Compound, Symmetry, Case, Method, Remark, Result, experimental value
cubic TaKO3, -, "substitutional sulfur impurity at the oxygen site (S(O)), with 8.33% sulfur", PBEsol, -, theoretical widest gap near the Fermi level 1.887 eV; theoretical gap between filled and empty levels 1.887 eV, "undoped TaKO3 (perovskite, Pm-3m): band gap 3.5 eV (approximate)"
Sn2Pb5Se2Te5, "Cm, No. 8", -, LDA, -, theoretical widest gap near the Fermi level 0.346 eV; theoretical gap between filled and empty levels 0.346 eV, -
PdGeS3, "C2/m, No. 12", -, LDA, -, theoretical widest gap near the Fermi level 0.997 eV; theoretical gap between filled and empty levels 0.997 eV, -
ordered In0.5Al0.5P, "P-4m2, No. 115", -, WC, -, theoretical widest gap near the Fermi level 1.483 eV; theoretical gap between filled and empty levels 1.483 eV, "In0.5Al0.5P (zincblende random alloy, F-43m): smallest direct gap 2.6 eV (film, low-temperature optical absorption)"
AgLuFr2Br6, "I4/mmm, No. 139", "substitutional chlorine impurity at the bromine site (Cl(Br)), on 1 of 18 sublattice sites", r²SCAN+D4, -, theoretical widest gap near the Fermi level 3.587 eV; theoretical gap between filled and empty levels 3.587 eV, -
tetragonal LaVO4, I41/amd, "Ta substituting for La, 1 in 6", HSE06, doubtful, theoretical widest gap near the Fermi level 2.327 eV, "undoped LaVO4 (monoclinic monazite, P21/c): band gap 3.5 eV (powder)"
TlCs2Sb, "P21/m, No. 11", "substitutional indium impurity at the thallium site (In(Tl)), with 12.5% indium", HSE06, -, theoretical widest gap near the Fermi level 0.840 eV; theoretical gap between filled and empty levels 0.840 eV, -
ordered In0.25Ga0.75P0.875As0.125, "R3m, No. 160", "substitutional tin impurity at the gallium site (Sn(Ga)) (site 5 of 6), on 1 of 18 sublattice sites", HSE06, -, theoretical widest gap near the Fermi level 1.249 eV; theoretical gap between filled and empty levels 0.000 eV, -